Computed values

We ran LDA on Ni₄SiGe₃ in P2₁/m, No. 11 ((010) plane strained biaxially by -0.8%) and found that its DOS within ~0.4 eV of E_F is 0.283 states/eV per atom, its strain energy per atom is 0.990 meV/atom and its half-trace of the in-plane stress tensor (compression negative) is -1.425 GPa.

When GeSi₃ in R3m, No. 160 ((0001) plane strained biaxially by +1.2%) is calculated with PBE0, the computed direct gap E_g,dir is 2.146 eV.

We ran PBE+D3(BJ) on Ag₂HgGe in F-43m, No. 216 and found that its DOS within ~0.2 eV of E_F is 0.421 states/eV per atom and its average Fermi velocity is 8.586 10⁵ m/s.

When Ba₂BiNbO₆ in P4/mmm, No. 123 is calculated with PBEsol, the a-axis length is 4.276 Å, the unit-cell parameter c is 8.536 Å, the crystallographic density D_x is 7.155 g/cm^3 and the average nearest-neighbor distance is 2.244 Å.

We ran LAK on pyrite-type titanium dioxide in Pa-3, No. 205 (under an applied pressure of 3 GPa) and found that its average volume per atom is 9.7 A^3/atom. In the lab, TiO2 (P42/mnm) at ambient pressure shows a volume of 10.40 Å³/atom (diffraction).

We ran PBE on sodalite-type Cd₄Al₆O₁₂S and found that its a-axis length is 8.943 Å, its crystallographic density D_x is 3.880 g/cm^3 and its average nearest-neighbor distance is 1.887 Å. In experiments on it, a = 8.82 Å (powder).

When BaFe₂HfO₆ in R32, No. 155 is calculated with WC (remark: not the ground state; doubtful: it includes the strain energy of another functional's geometry), the enthalpy of formation is -2.29 eV/atom.

When Mn3Fe2Ni5 in P4/mmm (+1.5% biaxial strain in the (001) plane) is calculated with PET-OMat-S (machine-learned potential), the strain energy per atom is 3.735 meV/atom and the half-trace of the in-plane stress tensor (compression negative) is 3.408 GPa.

We ran HSE06 on Pb2ZrTiO6 in Pmm2 and found that its computed direct gap E_g,dir is 3.623 eV.

We ran PET-OMat-S (machine-learned potential) on CaWO₃ in Pm-3m, No. 221 (under an applied pressure of 6 GPa) and found that its average volume per atom is 13.0 A^3/atom.

We ran PBE on antifluorite rubidium sulfide in Fm-3m, No. 225 (under an applied pressure of 3 GPa) and found that its lowest optical phonon frequency at Γ (imaginary shown as negative) is 95.64 cm-1 and its mean clamped-ion dielectric constant is 3.266.

When PbSiS₄ in I-4, No. 82 is calculated with B3PW91, the computed energy band gap is 2.08 eV.